LaGdO3 (lanthanum gadolinium oxide) [P3m1, trigonal] was studied in r2SCAN+rVV10, where its max. atomic moment equals 6.84 μ_B, its volume magnetization μ0M equals 0.00 T and its lowest energy among non-FM spin configurations, referenced to FM equals -1 meV per magnetic atom.
ErPt2Sn [P63/mmc] was studied in DFT-r2SCAN, where its average volume per atom equals 19.8 Å3/atom. Measurements on it find a volume of 19.58 Å³/atom (diffraction).
Within a learned potential, on a structure that the potential relaxed and DFT didn't, KFeO2 (potassium monoferrite) [Pna21, orthorhombic] is found to have a mean atomic volume of the structure optimised with a machine-learned potential and not with DFT of 15.85 Å3/atom, a ΔEf with both energy and relaxation from an ML potential instead of DFT of -1.809 eV atom⁻¹ and a MLIP energy above competing phases (MLIP-relaxed structure, no DFT relaxation) of 7 meV per atom. Experimentally, KFeO2 (Pbca) has a volume of 15.55 Å³/atom (diffraction) and a formation enthalpy of -691 kJ/mol (298 K, thermochemical tables).
Sn (elemental tin) [Cmmm, orthorhombic] was studied in DFT-r2SCAN, where its calculated density equals 5.43 g/cc, its E_compound − E_competing phases equals 52 meV per atom, its E_coh equals 3.21 eV atom⁻¹ and its electronic density of states at the Fermi level N(EF) equals 0.00 per eV per atom. Measurements on Sn (I41/amd) find a cohesive energy of 3.12 eV per atom (sublimation energy). Measurements on Sn (phase not stated) find a density of 7.3 g/cm³ (293 K, higher of two allotrope values).
Within r2SCAN+rVV10, hexagonal zinc telluride [P63mc, hexagonal] is found to have a calculated density of 5.70 g/cc, an E_compound − E_competing phases of 6 meV per atom and an E_coh of 2.62 eV atom⁻¹. Measurements on ZnTe (F-43m) find a cohesive energy of 2.28 eV per atom (heats of formation). Measurements on ZnTe (cubic, F-43m) find a density of 5.636 g/cm³ (single crystal, 298 K).
ZnMnO2 [R-3m] was studied in DFT-r2SCAN, where its net magnetic moment μ equals 0.00 Bohr magnetons per atom.
F5Mn2 [C2/m, monoclinic] was studied in PBE+U, where its calculated density equals 3.09 g/cc. When F5Mn2 (phase not stated) is measured, the density is 3.93 g/cm³ (powder, X-ray density from the cell, X-ray diffraction).
Within HSEsol, Ba3Sn2O7 [I4/mmm] is found to have a computed band gap of 3.80 eV.
Within DFT-r2SCAN, cubic lanthanum titanium trioxide [Pm-3m, cubic] is found to have a net magnetic moment μ of 0.00 Bohr magnetons per atom. Experimentally, LaTiO3 (phase not stated) has a saturation moment per atom of 0.0014 μB (polycrystal, 4.2 K, weak ferromagnet, approximate value).
Within DFT-r2SCAN, Ca5Pb3 [P63/mcm] is found to have an average volume per atom of 33.2 Å3/atom.
AlLi3S3 [C2, monoclinic] was studied in DFT-HSE06, where its computed min. direct gap equals 4.78 eV.
Within r2SCAN+rVV10, Cu3MnSe4 [P-43m] is found to have an average volume per atom of 20.9 Å3/atom.